compound  symmetry  system  theory  valence band maximum below the vacuum level [eV]  experimental value
PbSeO3  P21/m  sheet, 2 layers  LDA  5.93  -
M'-type LuTaO4(010) slab  -  t_film = 5.4 Å  r2SCAN  8.09  -
O2 Sn1  -  (001) slab, thickness ≈ 8 Å  PBEsol  6.46  -
α-Ga2O3(0001) slab  R-3c, #167  t_film = 6.8 Å  PBE+D3(BJ)  7.10  -
Ga2PSb  -  (11-20) film, about 8 Å thick ({110} on the underlying cubic axes), with As for the outermost Sb  PBE  5.01  -
rhombohedral ordered InAs0.5Sb0.5(11-20) slab  R3m, #160  t_film = 4.5 Å  PBEsol  4.95  -
beta-Si3N4  P63/m  (0001) surface, 5.8 Å film  PBE  6.17  -
zinc-blende GaP  F-43m  (110) surface, 3.9 Å film  rSCAN  5.90  ionisation energy 5.95 eV ((110) face)
alpha-cristobalite SiO2(100) slab  -  t_film = 10.1 Å  PW91  7.82  SiO2 (amorphous): ionisation energy 9.4 eV
HfO2  -  (001) film, about 8 Å thick, with V for the outermost Hf  PBEsol  4.82  -
tetragonal Ga1 La1 O4 Sr1(100) slab  I4mm, #107  t_film = 9.6 Å  PBEsol  4.46  -
cubic Te1 Zn1(110) slab  F-43m, #216  t_film = 15.0 Å  PBE  5.09  ionisation energy 5.76 eV ((110) face)
thortveitite-type In2Si2O7(110) slab  -  t_film = 15.6 Å  PBEsol  7.31  -
trigonal Al1 As1 In2 P2(11-20) slab  P3m1, #156  t_film = 4.2 Å  HSE06@PBE  5.91  -
Pd1 Pt1 S4  -  nanosheet  PBEsol  6.31  -
tetragonal ordered Mg2Si0.5Ge0.5(101) slab  P4/mmm, #123  t_film = 14.5 Å  PBE  3.29  -